Calculated properties

According to HSE06+D3(BJ), HgCdSSe (#156) has a computed smallest direct gap of 0.809 eV.
According to HSE06@PBE, AlBN₂ (#115) has a computed smallest direct gap of 4.488 eV.
At the HSE06@PBE level, zinc aluminum selenide (#82) shows a computed smallest direct gap of 3.218 eV. As measured, ZnAl2Se4 (I-4) has a band gap of 3.52 eV (13 K, optical energy gap).
At the PBEsol level, AlIn₂P₂As (#156) (on the lattice of Ga2AlP2As) shows a computed smallest direct gap of 1.779 eV.